Simulation summary

Task: estimate the revPBE result for NbN (P63mc).
Answer: volume 13 Å³ per atom
When NbN (Fm-3m) is measured, the volume is 10.50 Å³/atom (diffraction).

Q: What does revPBE+D3(BJ) give for hexagonal Li3P (P63/mmc) (+3% biaxial strain in the (0001) plane)?
A: The volume is 14 Å³ per atom.
Experimentally, unstrained Li3P (P63/mmc) has a volume of 14.63 Å³/atom (167 K, diffraction).

Task: estimate the PBE+D3(BJ) result for Sb2AlAs3 (P3m1) (remark: doubtful: it relaxed to a cell whose proportions differ from the given one's by over 8%).
Answer: volume 29 Å³ per atom

Task: estimate the PET-OMAD-S+D3(BJ) (machine-learned potential) result for InAl2GaO6 (R3) (+2% biaxial strain in the (0001) plane).
Answer: volume 10 Å³ per atom

Task: estimate the CHGNet 0.3.0 (machine-learned potential) result for ordered In0.25Al0.75P (P3m1, #156) (ε_biax = +1% in the (11-20) plane).
Answer: volume 22 Å³ per atom

Task: estimate the SevenNet-l3i5 (machine-learned potential) result for In2B2AlP5 (Cm, #8).
Answer: volume 17 Å³ per atom

Task: estimate the MACE-MPA-0 (machine-learned potential) result for CoMnSSe (P-6m2, #187).
Answer: volume 16 Å³ per atom

Q: What does SevenNet-0 (machine-learned potential) give for Hf2NiFeO6 (R3, #146)?
A: The volume is 12 Å³ per atom.

Task: estimate the DFT-PBE result for hexagonal close-packed Sn (at p = 3 GPa).
Answer: volume 26 Å³ per atom
As measured, Sn (I41/amd) at ambient pressure has a volume of 27.06 Å³/atom (298 K, diffraction).

Q: What does DFT (LDA) give for GeSe2 (P-3m1, #164)?
A: The volume is 21 Å³ per atom.

Q: What does PET-OMat-S (machine-learned potential) give for TiPbSr2O6 (P4mm, #99)?
A: The volume is 15 Å³ per atom.

Q: What does DFT-PBE give for Sr3Zr2O7 (I4/mmm)?
A: The volume is 15 Å³ per atom.

Task: estimate the MACE-MPA-0 (machine-learned potential) result for YScO3 (R-3c, #167).
Answer: volume 15 Å³ per atom

Task: estimate the DFT (LDA) result for zinc blende HgSe (F-43m, #216) (ε_biax = +1.5% in the (001) plane).
Answer: volume 28 Å³ per atom
Measurements on unstrained HgSe (F-43m) find a volume of 28.15 Å³/atom (diffraction).

Q: What does PW91 give for L12 AuCu3 (Pm-3m) (at 8 GPa)?
A: The volume is 13 Å³ per atom.
In the lab, AuCu3 (Pm-3m) at ambient pressure shows a volume of 13.08 Å³/atom (diffraction).

Task: estimate the PET-OMat-S (machine-learned potential) result for Pb2LiCsCl6 (P4/mmm, #123) (at p = 6 GPa).
Answer: volume 30 Å³ per atom

Q: What does SevenNet-0+D3(BJ) (machine-learned potential) give for TaNaS3 (R3c, #161)?
A: The volume is 21 Å³ per atom.

Q: What does rev-vdW-DF2 give for ordered MoSe0.5Te1.5 (P3m1, #156) (at p = 2 GPa)?
A: The volume is 23 Å³ per atom.

Q: What does PET-MAD-S 1.6 (machine-learned potential) give for zinc blende AlAs (F-43m, #216) (+3% [001] uniaxial strain)?
A: The volume is 23 Å³ per atom.
In experiments on unstrained AlAs (F-43m), the volume is 22.67 Å³/atom (diffraction).

Q: What does MACE-MPA-0 (machine-learned potential) give for MoW2O9 (P-3m1, #164) (ε_biax = +1.2% in the (0001) plane)?
A: The volume is 14 Å³ per atom.

Q: What does PBE+U give for VNi3AsO8 (C2/m, #12)?
A: The volume is 11 Å³ per atom.

Task: estimate the DFT (r2SCAN) result for NbWMo (P3m1).
Answer: volume 16 Å³ per atom

Q: What does rigid-ion Morse (force field) give for ordered Mg0.5Zn0.5O (Pm, #6) (ε_biax = +1% in the (010) plane)?
A: The volume is 12 Å³ per atom.

Task: estimate the DFT-PBEsol result for Cu5In3O4 (Cm, #8).
Answer: volume 15 Å³ per atom